{"formula": "tetragonal In₂GaP₃", "sg": "I4̄m2", "xc": "RPBE", "calculated energy gap [eV]": 1.0}
{"formula": "orthorhombic lead zirconate titanate 50/50", "sg": "Pmm2", "case": "-1% biaxial strain in the (001) plane", "xc": "r2SCAN meta-GGA", "calculated energy gap [eV]": 2.7}
{"formula": "NbW3Si8", "sg": "Immm", "xc": "BLYP", "calculated energy gap [eV]": 0.0}
{"formula": "CdZnP2S6", "sg": "C2", "case": "+2% biaxial strain in the (001) plane, other dimensions held", "xc": "HSE06@PBE", "calculated energy gap [eV]": 2.8}
{"formula": "monoclinic OsSbS", "sg": "P2₁/c", "xc": "optB88-vdW", "calculated energy gap [eV]": 1.0, "experimental value": "band gap = 1.2 eV (thermal gap, from data above 700 K, resistivity vs temperature)"}
{"formula": "monoclinic CdAlS₂Cl", "sg": "P2/m", "xc": "r2SCAN meta-GGA", "calculated energy gap [eV]": 1.8}
{"formula": "rock-salt lead monotelluride", "sg": "Fm3̄m", "xc": "GW (G0W0@PBEsol)", "calculated energy gap [eV]": 1.0, "experimental value": "band gap = 0.31 eV (direct)"}
{"formula": "monoclinic Cu₂Sc₂S₃Se", "sg": "C2", "case": "at 1 GPa", "xc": "GLLB-SC", "calculated energy gap [eV]": 2.6}
{"formula": "BaCaGa2Bi2", "sg": "P2/m", "case": "+2.4% uniaxial strain along [100], other dimensions held", "xc": "DFT (PBE)", "calculated energy gap [eV]": 0.0}
{"formula": "orthorhombic Pb₄S₂SeTe", "sg": "Cmmm", "case": "-2% uniaxial strain along [010]", "xc": "DFT (PBE)", "remark": "doubtful: so small a gap may close between the k-points", "calculated energy gap [eV]": 0.1}
{"formula": "cubic CsRbTeI₆", "sg": "F4̄3m", "case": "+4.5% uniaxial strain along [001], other dimensions held", "xc": "DFT (PBEsol)", "calculated energy gap [eV]": 1.1}
{"formula": "normal spinel magnesium gallium oxide", "case": "at 10 GPa", "xc": "HSE06@PBE", "calculated energy gap [eV]": 5.5}
{"formula": "PbSi7", "sg": "I-42m", "xc": "GFN1-xTB (tight binding)", "calculated energy gap [eV]": 0.0}
{"formula": "ZrSn3S8", "sg": "R-3m", "case": "+0.75% biaxial strain in the (0001) plane", "xc": "HSE06@PBE", "calculated energy gap [eV]": 1.5}
{"formula": "rhombohedral TaNb₂VN₄", "sg": "R3m", "xc": "SCAN", "calculated energy gap [eV]": 0.0}
{"formula": "In3PAs2", "sg": "Imm2", "xc": "r²SCAN+D3(BJ)", "calculated energy gap [eV]": 0.4, "experimental value": "In3PAs2 (alloy, F-43m): band gap = 0.7 eV (0 K, transmission edge and photoluminescence)"}
{"formula": "rhombohedral Ag₂Cl₃", "sg": "R3̄c", "xc": "DFT (PBE)", "calculated energy gap [eV]": 0.0}
{"formula": "wurtzite lithium chloride", "xc": "WC", "calculated energy gap [eV]": 5.9, "experimental value": "LiCl (Fm-3m): band gap = 9.4 eV"}
{"formula": "hexagonal Ga₃NO₃", "sg": "P6₃/m", "case": "-1.2% biaxial strain in the (10-10) plane", "xc": "HSE06@PBE", "calculated energy gap [eV]": 1.5}
{"formula": "monoclinic lutetium orthotantalate", "sg": "Pc", "xc": "r2SCAN meta-GGA", "calculated energy gap [eV]": 4.1}
{"formula": "tetragonal In₄GaAs₂Sb₃", "sg": "I4̄m2", "xc": "HSE06 hybrid DFT", "calculated energy gap [eV]": 0.0}
{"formula": "tetragonal Zn₂TeS", "sg": "P4̄m2", "xc": "HSE06 hybrid DFT", "calculated energy gap [eV]": 1.8, "experimental value": "ZnS0.5Te0.5 (alloy): band gap = 2.36 eV"}
{"formula": "trigonal Mg₂SSe", "sg": "P3m1", "case": "at 2 GPa", "xc": "HSE06@PBE", "calculated energy gap [eV]": 3.8}
{"formula": "trigonal Sc₃Y₂AlN₆", "sg": "P3m1", "xc": "r2SCAN meta-GGA", "calculated energy gap [eV]": 1.8}
{"formula": "InGaSe2Te", "sg": "P3m1", "xc": "r2SCAN meta-GGA", "calculated energy gap [eV]": 0.0}
{"formula": "orthorhombic TiNbGe₂", "sg": "Cmmm", "case": "at 7.5 GPa", "xc": "r2SCAN meta-GGA", "calculated energy gap [eV]": 0.0}
{"formula": "orthorhombic Li₂AgAlN₂", "sg": "Pmn2₁", "xc": "SCAN", "calculated energy gap [eV]": 0.6}
{"formula": "4H-zinc monosulfide", "sg": "P6₃mc", "case": "+1.5% shear strain between [11-20] and [1-100]", "xc": "PW91", "calculated energy gap [eV]": 2.2, "experimental value": "unstrained ZnS (4H, P63mc): band gap = 3.85 eV"}
{"formula": "tetragonal Tl₂CdSnTe₄", "sg": "I4̄2m", "case": "-0.75% uniaxial strain along [110]", "xc": "MS2", "calculated energy gap [eV]": 0.5}
{"formula": "hexagonal DyAuSn", "sg": "P6₃mc", "xc": "DFT (PBEsol)", "calculated energy gap [eV]": 0.0}
{"formula": "GaAl2B2N5", "sg": "Cm", "case": "-1% uniaxial strain along [001]", "xc": "DFT-LDA", "calculated energy gap [eV]": 3.0}
{"formula": "wurtzite beryllium monosulfide", "xc": "HSE06@PBE", "calculated energy gap [eV]": 4.7, "experimental value": "BeS (F-43m): band gap = 5.5 eV"}